Calculations on a neutral As vacancy (site 3 of 6) in Ga3Al5P2As6 (R3m) (48-atom cell, from the pure elements) with DFT (PBEsol) yield a defect formation energy of 3.3 eV.
Calculations on a neutral Si vacancy defect (next to 4 Ge, 1 Mo, 1 Si and 4 W) in WMoGeSi$_{3}$ (P4/mmm, no. 123) (48-atom simulation cell, with respect to the elemental phases) with DFT (PBEsol) yield a defect formation energy of 2.1 eV.
Calculations on Ag8Sn (I4/mmm) with OFR2 yield a density of states within about 0.4 eV of the Fermi level of 0.275 states/eV per atom.
With hybrid DFT (HSE06), we obtain for As replacing Te (site 2 of 3) in MoTe$_{2}$ (molybdenum(IV) telluride) (P$\bar{6}$m2, no. 187) (with 2.38% arsenic) a calculated widest gap near the Fermi level of 0.808 eV, a calculated gap between filled and empty levels of 0.377 eV, a net spin moment of the cell of 1 μB and a largest spin moment on one atom of 0.221 μB. Measurements on undoped MoTe2 (phase not stated) find a band gap of 1.0 eV (layer-type structure).
Calculations on the (11$\bar{2}$0) surface plane of LaRhCuZn (R3m, no. 160) (6.4 Å thick layer) with r2SCAN+SOC (remark: doubtful: it includes the strain energy of another functional's geometry) yield a surface energy of 1.2 J/m2.
With hybrid DFT (HSE06), we obtain for a film with its surfaces parallel to the (001) planes of BiF$_{2}$Cl (around 14 Å in thickness, indices relative to the ordered structure's axes, outermost F exchanged for H) a calculated band gap of 2.8 eV.
With DFT (PBEsol), we obtain for a neutral Pd vacancy defect (8-fold site) in PtPd$_{3}$In$_{4}$ (R$\bar{3}$m, no. 166) (32-atom supercell) a density of states within about 0.4 eV of the Fermi level of 0.384 states/eV per atom.
Calculations on Zr$_{2}$Ag$_{3}$ (I4/mmm, no. 139) with hybrid DFT (HSE06) yield a density of states within about 0.4 eV of the Fermi level of 0.394 states/eV per atom.
With DFT (PBEsol), we obtain for a film with its surfaces parallel to the (010) planes of Ba$_{4}$Ag$_{2}$N (around 12 Å in thickness, indices relative to the ordered structure's axes, outermost Ba exchanged for Ca) a work function of 2.5 eV.
Calculations on GaTeSiAs (P3m1, no. 156) with rev-vdW-DF2 yield an elastic constant C33 of 20.84 GPa, an elastic constant C44 of 11.62 GPa and a Poisson's ratio (Hill average) of 0.234.
Calculations on the (001) surface of Ti3W (Cmcm) (4.4 Å film) with DFT (PBEsol) yield a density of states within about 0.2 eV of the Fermi level of 1.582 states/eV per atom.
Calculations on CaCu$_{2}$Si (P6$_{3}$/mmc, no. 194) with hybrid DFT (HSE06) yield a density of states within about 0.2 eV of the Fermi level of 0.272 states/eV per atom.
With DFT (r2SCAN), we obtain for Pd replacing Au (14-fold site) in Mg$_{4}$Au$_{3}$Cu (R$\bar{3}$m, no. 166) (1-in-12 replacement) a lattice constant a of 4.561 Å, a lattice constant c of 22.44 Å, a mean distance from the doped site to its 14 nearest neighbours of 2.955 Å and a change in volume per atom of -0.682 %.
Calculations on the (11$\bar{2}$0) surface plane of TiNiAl$_{2}$ (P3m1, no. 156) (9.8 Å thick layer) with hybrid DFT (HSE06) yield a density of states within about 0.2 eV of the Fermi level of 0.487 states/eV per atom.
With hybrid DFT (HSE06), we obtain for Be$_{2}$C (diberyllium carbide) (Fm$\bar{3}$m, no. 225) a volume of 7 Å³/atom. Experiment gives it a volume of 6.77 Å³/atom (diffraction).
With DFT (PBEsol), we obtain for I replacing Se (next to 3 Cr and 1 Cu) in CuCr$_{4}$AlSe$_{8}$ (F$\bar{4}$3m, no. 216) (with 12.5% iodine) (remark: doubtful: the moment doesn't fit the electron count, so bands are partly filled on this k-mesh) a net spin moment of the cell of 12.53 μB and a largest spin moment on one atom of 3.044 μB.
With DFT (PBEsol), we obtain for the (110) surface plane of Ir$_{4}$Ni$_{5}$ (I4/mmm, no. 139) (11.0 Å thick layer) a density of states within about 0.2 eV of the Fermi level of 1.678 states/eV per atom.
With hybrid DFT (HSE06), we obtain for the (001) surface of In5Sn2Bi4 (P2/m) (11.0 Å film) (remark: doubtful: it includes the strain energy of another functional's geometry) a surface energy of 0.3 J/m2.
With hybrid DFT (HSE06), we obtain for a neutral In vacancy (site 1 of 2) in ScIn2Al2N5 (Cm) (30-atom cell, from the pure elements) (remark: doubtful: it includes the strain energy of another functional's geometry) a defect formation energy of 5.7 eV.
With hybrid DFT (HSE06), we obtain for the (0001) surface plane of Pt$_{7}$Ag$_{2}$ (P$\bar{3}$1m, no. 162) (20.7 Å thick layer) a calculated band gap of 0.0 eV.
Calculations on the (010) surface plane of Sr$_{5}$Ca$_{2}$ (C2/m, no. 12) (8.7 Å thick layer) with DFT (r2SCAN) yield a work function of 2.6 eV.
With r2SCAN+rVV10, we obtain for Se replacing In in thortveitite-type indium pyrosilicate (1-in-6 replacement) a net spin moment of the cell of 1 μB and a largest spin moment on one atom of 0.352 μB.
Calculations on a neutral Te-on-Fe antisite defect in half-Heusler TiFeTe (48-atom supercell) with hybrid DFT (HSE06) yield a calculated widest gap near the Fermi level of 0.943 eV and a calculated gap between filled and empty levels of 0.943 eV.
With DFT (r2SCAN), we obtain for Si substituting for Ga in Mg2Ga2Al3 (C2/m) (1 in 8) a density of states within about 0.4 eV of the Fermi level of 0.269 states/eV per atom.